Computed values

crystal  space group  system  observed  method  result
Ta7V6  R-3m  (10-11) surface, 4.3 Å film  -  HSE06  electronic DOS in a window of about ±0.2 eV centered on the Fermi energy 1.031 states/eV per atom
SrO  P42/mnm  -  SrO (Fm-3m): volume 17.01 Å³/atom (diffraction)  AM05  V/N 22.5 Å³/atom
Pb3BaS4  P4/mmm, No. 123  -  -  HSE06  computed band-gap energy 1.50 eV
NbHf3S8  P-3m1, No. 164  Br-on-S substitution (Br_S) (site 3 of 4), 1-in-24 replacement  -  HSE06+D3(BJ)  electronic DOS in a window of about ±0.4 eV centered on the Fermi energy 0.257 states/eV per atom